DFT results

* Li3PAs2Cl2 (Fmm2), at 3 GPa: GGA-PBEsol cell volume per atom 17.1 Å³/atom
* 1T-HfSe2 (P-3m1): PBE+D3(BJ) cell volume per atom 24.2 Å³/atom
* KI (Fm-3m): PET-MAD-S 1.6 (machine-learned potential) cell volume per atom 44.3 Å³/atom [lab value: volume = 43.78 Å³/atom (diffraction)]
* In2CO (R-3m): GGA-PBE cell volume per atom 13.9 Å³/atom
* Rb6Ni2O5 (P42/mnm): PBE+U cell volume per atom 22.7 Å³/atom
* pyrochlore Lu2Ti2O7 (Fd-3m): r²SCAN cell volume per atom 11.4 Å³/atom
* TaNiAl2 (I-4m2), ε_[110] = +3%, uniaxial: LDA cell volume per atom 14.2 Å³/atom
* PtCu4Al2 (R3m), -0.8% uniaxial strain along [0001]: EAM (force field) cell volume per atom 13.4 Å³/atom
* Cd2ZnS2Se (P3m1), ε_[11-20] = +3.6%, uniaxial: RPBE cell volume per atom 26.4 Å³/atom
* Be3MgO4 (I-42m): r2SCAN+rVV10 cell volume per atom 7.9 Å³/atom
* LaAgLi (P-6m2): vdW-DF cell volume per atom 26.1 Å³/atom
* Zr2Ag (Cmmm): PET-OMAD-S (machine-learned potential) cell volume per atom 19.9 Å³/atom [lab value: Zr2Ag (I4/mmm): volume = 21.08 Å³/atom (diffraction)]
* KLiBi2O6 (R32), ε_[1-100] = -1%, uniaxial: CHGNet 0.3.0+D3(BJ) (machine-learned potential) cell volume per atom 13.7 Å³/atom
* VNbO4 (Cmmm), -1.2% uniaxial strain along [100]: SevenNet-0 (machine-learned potential) cell volume per atom 11.6 Å³/atom
* SiO2 (Fddd): Tersoff (force field) cell volume per atom 14.9 Å³/atom [lab value: SiO2 (P3221): volume = 12.56 Å³/atom (diffraction)]
* Hf2Ti3Mo3N8 (Pm), ε_[001] = +1.5%, uniaxial: PET-MAD-S 1.6 (machine-learned potential) cell volume per atom 10.4 Å³/atom
* GaAlN2O8 (C2): SevenNet-0 (machine-learned potential) cell volume per atom 11.2 Å³/atom
* PbSrZr2O6 (P4/mmm): r²SCAN cell volume per atom 14.4 Å³/atom
* CuBiO2 (Immm), (010) biaxial strain, ε = -0.75%: PET-MAD-S 1.6 (machine-learned potential) cell volume per atom 16.1 Å³/atom
* ZrSi2O6 (C2): PET-MAD-S 1.6 (machine-learned potential) cell volume per atom 15.5 Å³/atom
* normal spinel Mg2TiO4: optB88-vdW cell volume per atom 10.8 Å³/atom
* MgGeN2 (P3m1), (0001) biaxial strain, ε = +2%: GGA-PBEsol cell volume per atom 12.3 Å³/atom
* WMo (Cmmm), +0.5% uniaxial strain along [001]: GGA-PBEsol cell volume per atom 15.6 Å³/atom
* ordered Hf0.5Zr0.5Se2 (R-3m): GGA-PBEsol cell volume per atom 21.1 Å³/atom